Calculated properties

P-AuBr, +1.6% biaxial strain parallel to (001) / rev-vdW-DF2 / calculated min. direct gap 1.296 eV
InP, +1% biaxial strain parallel to (001) / DFT (PBEsol) / V/N 25 A^3/atom [observed: unstrained InP (F-43m): volume 25.27 Å³/atom (diffraction)]
wurtzite MgTe [P63mc] / optB88-vdW / effective mass of electrons 0.17 mₑ
Sn$_{2}$Cu$_{3}$Ni$_{3}$ [Amm2, #38], -3% biaxial strain parallel to (001) / DFT (PBE) / maximum first-shell bond length around tin 2.812 Å / lattice strain perpendicular to the (001) planes 3.838 %
Cd2SeTe [P3m1], -3% uniaxial strain along [1-100] / HSE06 hybrid DFT / calculated min. direct gap 0.677 eV
Cd$_{6}$Se$_{5}$Te [R3, #146] / DFT-LDA / calculated energy gap 0.4 eV
H$_{2}$Mg$_{2}$SiO$_{5}$ [Imm2, #44], +1% biaxial strain parallel to (001) / r2SCAN meta-GGA / V/N 12 A^3/atom
TiAl3 [Pmm2] / DFT-LDA / density of states within about 0.2 eV of the Fermi energy 0.631 states/eV per atom / average v$_{F}$ 4.663 10⁵ m/s / energy difference ΔE with respect to the C2/m phase -95.28 meV per atom
Ti2NbN3 [C2/m], -2% biaxial strain in the (001) plane / DFT (PBEsol) / V/N 9 A^3/atom
Ga3Al3Sb4As2 [Pmm2] / r2SCAN meta-GGA / effective mass of electrons 0.13 mₑ
Pd [Fm-3m] / PET-OMAD-S (machine-learned potential) / Hill shear modulus 32.33 GPa / Young's modulus (Voigt–Reuss–Hill average) 92.18 GPa / c$_{11}$ 219.8 GPa / c$_{12}$ 198.9 GPa / c$_{44}$ 65.59 GPa / Voigt-Reuss-Hill Poisson ratio ν$_{VRH}$ 0.425 [observed: shear modulus 43.44 GPa (fcc (A1)), Young's modulus 113 GPa (291 K), C11 227.1 GPa (single crystal, 300 K), C12 176 GPa (fcc, 298 K), C44 72 GPa (cubic, single crystal, 298 K, adiabatic), Poisson's ratio 0.393 (polycrystal, 291 K, cast)]
Ni$_{2}$BaP$_{2}$ [I4/mmm, #139], +1% biaxial strain parallel to (001) / PET-OMat-S (machine-learned potential) / V/N 19 A^3/atom
Si2GeSn [P3m1], -2% biaxial strain in the (0001) plane / GFN1-xTB (tight binding) / lowest optical-branch frequency at the BZ center (negative for an imaginary mode) 35.92 1/cm
Zn$_{3}$Sb$_{2}$P$_{4}$ [P$\bar{4}$3m, #215] / r2SCAN+rVV10 (remark: doubtful) / density of states within about 0.2 eV of the Fermi energy 0.177 states/eV per atom
GaInSeTe [Fmmm, #69], uniaxial strain ε = -0.75% along [010] / DFT (PBEsol) / V/N 27 A^3/atom
Co$_{6}$MoTi [P$\bar{6}$m2, #187] / EAM (force field) / V/N 12 A^3/atom